First-principles data

rhombohedral Sc3Ag3VTe8 (R-3m), at 1.5 GPa / HSE06 / total magnetic moment per atom 0.12 μ_B/atom
monoclinic MnRh2Pt6 (C2/m) / BLYP (remark: not the ground state) / total magnetic moment per atom 0.42 μ_B/atom
monoclinic Pt2FeNi2Si2 (C2/m), up-up-down spin configuration / r²SCAN / total magnetic moment per atom 0.14 μ_B/atom
L12 FePt3, uniaxial [111] strain of +1.6% / r²SCAN (remark: not the ground state) / total magnetic moment per atom 1.18 μ_B/atom; vs measured: unstrained Fe0.25Pt0.75 (alloy, Fm-3m): saturation moment per atom = 0.94 μB (4.2 K, magnetization)
tetragonal MoFe2Pt (I-4m2) / LDA / total magnetic moment per atom 0.61 μ_B/atom
trigonal CaMn2Sb2 (P-3m1) / WC (remark: not the ground state) / total magnetic moment per atom 1.18 μ_B/atom
CaOsF6 (R-3m) / SCAN+rVV10 / total magnetic moment per atom 0.25 μ_B/atom
orthorhombic VRuCoNi (Pmmm), in the unit cell of VRuCoPt / LDA / total magnetic moment per atom 0.20 μ_B/atom
tetragonal MnFe6Co (P4/mmm), uniaxial [001] strain of +1.5% / PBEsol / total magnetic moment per atom 2.01 μ_B/atom
rhombohedral TiAlO3 (R-3), +1.5% (0001) biaxial strain, out-of-plane dimension fixed / r²SCAN / total magnetic moment per atom 0.20 μ_B/atom
tetragonal Mn5Fe2Pt3 (P4/mmm), in the unit cell of Mn5Fe2Ni3 / HSE06 / total magnetic moment per atom 2.10 μ_B/atom
orthorhombic WMoIr2Co4 (Amm2), under biaxial strain of +1% in the (001) plane / PBEsol / total magnetic moment per atom 0.19 μ_B/atom
rhombohedral Ag3Mn3VS8 (R-3m), under biaxial strain of -0.75% in the (0001) plane / r²SCAN / total magnetic moment per atom 0.87 μ_B/atom
rhombohedral Ba2LaRuO6 (R-3), uniaxial [1-100] strain of +1.6% / mBJ / total magnetic moment per atom 0.30 μ_B/atom
hexagonal URhIn (P-62m), +1.5% (0001) biaxial strain, out-of-plane dimension fixed / r²SCAN / total magnetic moment per atom 0.78 μ_B/atom
rhombohedral TiIn2AlO6 (R3), under biaxial strain of -1% in the (0001) plane / PBEsol / total magnetic moment per atom 0.07 μ_B/atom
cubic Rh3Ga (Fm-3m) / r²SCAN / total magnetic moment per atom 0.54 μ_B/atom
monoclinic FeCo2Pt3 (Cm) / r²SCAN / total magnetic moment per atom 1.29 μ_B/atom
tetragonal terbium oxytelluride (Tb2O2Te) (I4/mmm) / PBEsol+SOC / total magnetic moment per atom 2.37 μ_B/atom
trigonal FeCu3C6N6 (P-31m), under biaxial strain of -1.5% in the (11-20) plane / r²SCAN / total magnetic moment per atom 0.06 μ_B/atom
GdTlSe2 (R-3m) / HSE06 / total magnetic moment per atom 1.75 μ_B/atom
KMnF3 (I4/mcm), +3% uniaxial strain along [001] / HSE06 (remark: not the ground state) / total magnetic moment per atom 1.00 μ_B/atom
quaternary Heusler CrFeCoGe (F-43m), under biaxial strain of -1.6% in the (001) plane / SCAN+rVV10 (remark: doubtful: the cells may be in different spin or electronic states, so their differences needn't come from the stated change) / total magnetic moment per atom 0.75 μ_B/atom; vs measured: unstrained CrFeCoGe (F-43m): saturation moment per atom = 0.75 μB (polycrystal, 5 K, M(H) in a PPMS)
tetragonal V2Al (I4/mcm) / HSE06 / total magnetic moment per atom 0.36 μ_B/atom
Ta4NbFe (C2/m) / AM05 / total magnetic moment per atom 0.03 μ_B/atom
orthorhombic WCrNi6 (Pmm2), uniaxial [010] strain of -1% / PBEsol / total magnetic moment per atom 0.00 μ_B/atom
cubic Mo4Cr3WMn4Ga4 (P-43m), in the unit cell of Mo4Cr3WMn4Al4 / AM05 / total magnetic moment per atom 0.48 μ_B/atom
rhombohedral VSeS (R-3m), in the unit cell of TaSeS / r²SCAN+D3(BJ) / total magnetic moment per atom 0.35 μ_B/atom
monoclinic NiAlCl6 (C2/m), under biaxial strain of +4.5% in the (100) plane / HSE06 / total magnetic moment per atom 0.12 μ_B/atom
orthorhombic Co3Pt2PdNi2 (Pmmm) / MS1 / total magnetic moment per atom 1.07 μ_B/atom
orthorhombic lanthanum ferrite (LaFeO3) (Imma), under biaxial strain of +1.6% in the (001) plane / PBEsol / total magnetic moment per atom 0.59 μ_B/atom; vs measured: unstrained LaFeO3 (orthorhombic perovskite, Pnma): saturation moment per atom = 0.0088 μB (single crystal, in a saturating field, weak ferromagnetic moment of canted antiferromagnet)
tetragonal RhPt5Ni4 (P4/mmm) / SOGGA / total magnetic moment per atom 0.41 μ_B/atom